Q: What does PBEsol give for GaLuO3 [P2/m]?
A: The atomic volume is 18.8 Å³/atom.

Task: estimate the PBEsol result for Zr2Co2Cu [No. 71].
Answer: atomic volume 14.9 Å³/atom

Q: What does r²SCAN give for ZrTaCoNi3 [No. 9]?
A: The atomic volume is 13.1 Å³/atom.

Q: What does PET-OMat-S (machine-learned potential) give for Y2CuZn4Ga3 [No. 115]?
A: The atomic volume is 18.1 Å³/atom.

Task: estimate the SevenNet-0 (machine-learned potential) result for Ag6TeO6 [R-3] (remark: doubtful: it relaxed to a cell whose proportions differ from the given one's by over 8%).
Answer: atomic volume 15.5 Å³/atom

Task: estimate the PBEsol result for LaRuSbO6 [No. 149].
Answer: atomic volume 13.7 Å³/atom

Task: estimate the r²SCAN result for B2GaAl2N5 [No. 119].
Answer: atomic volume 8.7 Å³/atom

Q: What does HSE06 give for ordered Hf0.5Zr0.5B2 [No. 191]?
A: The atomic volume is 10.0 Å³/atom.

Task: estimate the MACE-MPA-0 (machine-learned potential) result for Nb8Fe [No. 139].
Answer: atomic volume 17.4 Å³/atom

Q: What does HSE06 give for La2Pt2O7 [Fd-3m]?
A: The atomic volume is 13.1 Å³/atom.

Task: estimate the r²SCAN result for Ag2HgGeS2Se2 [No. 42].
Answer: atomic volume 24.8 Å³/atom

Q: What does HSE12s give for Rh3IrAl4 [No. 123] (P = 10 GPa)?
A: The atomic volume is 12.5 Å³/atom.

Task: estimate the revTPSS result for MgSc2Fe [No. 123] ((001)-plane biaxial strain: -1%).
Answer: atomic volume 18.7 Å³/atom

Q: What does MACE-MPA-0 (machine-learned potential) give for B2 BaS (P = 3 GPa)?
A: The atomic volume is 27.2 Å³/atom.
Measurements on BaS (Fm-3m) at ambient pressure find a volume of 32.58 Å³/atom (diffraction).

Q: What does MACE-MPA-0 (machine-learned potential) give for FeMnNi3 [No. 63] (P = 7.5 GPa) (remark: doubtful: it relaxed to a cell whose proportions differ from the given one's by over 8%)?
A: The atomic volume is 11.0 Å³/atom.

Q: What does PBEsol give for Fe3C2 [No. 63]?
A: The atomic volume is 8.3 Å³/atom.

Task: estimate the vdW-DF2 result for HfCd [P4/nmm].
Answer: atomic volume 23.6 Å³/atom

Task: estimate the MACE-MPA-0 (machine-learned potential) result for InAl3P3As [No. 156].
Answer: atomic volume 22.8 Å³/atom

Q: What does PBEsol give for Ba3SrTa2O9 [P63/m] (+2.4% biaxial strain in the (0001) plane)?
A: The atomic volume is 16.6 Å³/atom.
Experimentally, unstrained Ba3SrTa2O9 (P63/m) has a volume of 16.35 Å³/atom (diffraction).

Task: estimate the MACE-MPA-0 (machine-learned potential) result for Ru2NiSi2 [No. 156].
Answer: atomic volume 14.7 Å³/atom

Q: What does r²SCAN give for Ni6AlTe2 [No. 107]?
A: The atomic volume is 14.3 Å³/atom.

Task: estimate the LDA result for Mo2Al3 [I4/mmm] (at 4.5 GPa).
Answer: atomic volume 14.4 Å³/atom

Q: What does LDA give for MgScPdNi [No. 216]?
A: The atomic volume is 15.0 Å³/atom.

Q: What does r²SCAN give for RbLiPtF6 [No. 149]?
A: The atomic volume is 16.5 Å³/atom.